Within HSE12, Cr2NiCu (P4/mmm) (on the lattice of Cr2PtCu) is found to have a total magnetic moment per atom of 0.00 Bohr magnetons per atom.
Within r2SCAN meta-GGA, Cs2TeCl4I2 (I4/m) is found to have a lowest zone-center optical phonon frequency (negative if imaginary) of 15.74 cm^-1.
BaSbAs (P21/m, no. 11) (+1% axial strain along [001] at fixed cross-section) was studied in r2SCAN meta-GGA (remark: doubtful), where its electronic DOS in a window of about ±0.2 eV centered on the Fermi energy equals 0.293 states/eV per atom.
Within Tersoff (force field), Ge (P43212) (+3% biaxial strain in the (100) plane) is found to have a strain energy Es of 7.850 meV per atom and a half-trace of the in-plane stress tensor (compression negative) of 1.964 GPa.
Within r2SCAN meta-GGA, Sc5P4S (I4/mmm, no. 139) is found to have a V/N of 18.6 Å^3/atom.
Within GGA-PBEsol, hexagonal close-packed Ni is found to have a total magnetic moment per atom of 0.62 Bohr magnetons per atom. Measurements on Ni (Fm-3m) find a saturation moment per atom of 0.616 μB (extrapolated to 0 K).
C2Br6Zn (P21/c, no. 14) (under 2 GPa pressure) was studied in DSH, where its calculated smallest direct gap equals 4.753 eV.
CrPt (P4/mmm) (-2% uniaxial strain along [001]) was studied in GGA-PBEsol, where its electronic DOS in a window of about ±0.4 eV centered on the Fermi energy equals 0.981 states/eV per atom, its maximum spin magnetic moment on a single atom equals 1.788 μB, its strain energy Es equals 6.493 meV per atom and its uniaxial stress (+ tensile, − compressive) equals -7.035 GPa. In the lab, unstrained CrPt (CuAu (L1_0) type, P4/mmm) shows an ordered moment of 2.24 μB (for Cr, 298 K, neutron diffraction).
Within r2SCAN meta-GGA, CaF2 (Fm-3m) (-3% biaxial strain in the (110) plane) is found to have a V/N of 12.9 Å^3/atom. In experiments on unstrained CaF2 (Fm-3m), the volume is 13.59 Å³/atom (diffraction).
Within r2SCAN+SOC, RuNb7 (I4/mmm, no. 139) is found to have an electronic DOS in a window of about ±0.2 eV centered on the Fermi energy of 0.801 states/eV per atom.
Within HSE06+D3(BJ), C9H7As3 (P-1, no. 2) (under 1 GPa pressure) is found to have a calculated energy gap of 1.15 eV.
VAl3O7 (R3m, no. 160) (same cell size and shape as Ga3VO7) was studied in r2SCAN50, where its calculated energy gap equals 8.30 eV.